Formula  Symmetry  Case  Theory  Calculated band gap [eV]  measured
cohenite (iron carbide)  -  +1% strain applied along the [001] axis  RPBE  0.00  unstrained Fe3C (Pnma): band gap = 0 eV (a metal, no gap)
orthorhombic ordered Ta0.5Nb0.5P  Pmm2  +1.8% shear, axes [001] and [010]  rev-vdW-DF2  0.00  -
hexagonal Sc5PtSb3  P63/mcm  +3% (0001) biaxial strain  WC  0.00  -
rhombohedral KLaNBr  R3m  -0.8% (11-20) biaxial strain  AM05  2.21  -
NaI  Fm-3m  at 3 GPa  r2SCAN  4.92  NaI (rock salt, Fm-3m) at ambient pressure: band gap = 5.9 eV (mostly low-temperature values)
tetragonal ordered Sn0.2Si0.3Ge0.5  I-4m2  +3% (100) biaxial strain  LAK  0.00  -
trigonal InAl2Sb3  P3m1  -  GW (G0W0 from LDA)  1.11  -
zinc(II) selenide  -  -1.5% (110) biaxial strain  HSE06@PBE  2.38  unstrained ZnSe (F-43m): band gap = 2.7 eV (bulk)
monoclinic Cu2GaAlO4  P2/m  lattice parameters set to Cu2InAlO4 values  PBE  0.70  unstrained CuAl0.5Ga0.5O2 (alloy, R-3m): band gap = 2.84 eV (optical absorption)
tetragonal CsAgO  I4/mmm  -2% (001) biaxial strain  HSE06  2.84  -
CaAl2HfO6  Pmma  Pmma order with 67% unlike pairs  revTPSS  4.23  -
orthorhombic stannic oxide  Pbca  -  HSEsol  2.53  SnO2 (P42/mnm): band gap = 3.6 eV (n-type)